Simulation summary

| compound | space group | system | functional | V/N [Å^3/atom] | experiment |
|---|---|---|---|---|---|
| SrCaCu4Si4 | Cmmm | - | DFT-PBEsol | 16 | - |
| Y3Se2SF3 | R32 | - | optPBE-vdW | 18 | - |
| HfNb2WN4 | Pmm2 | - | DFT-PBEsol | 11 | - |
| LaNiGe2 | R-3m | - | HSE12s | 19 | - |
| wurtzite GaN | P63mc | - | DFT-r2SCAN | 11 | volume = 11.52 Å³/atom (diffraction) |
| RuPt | P-6m2 | - | PET-OMat-S (machine-learned potential) | 15 | - |
| Sc2Zr2FeRuCo2 | I4mm | (001)-plane biaxial strain: +2.4% | r²SCAN-L | 17 | - |
| AlBr2I | P-1 | at 2 GPa | r²SCAN+D3(BJ) | 31 | - |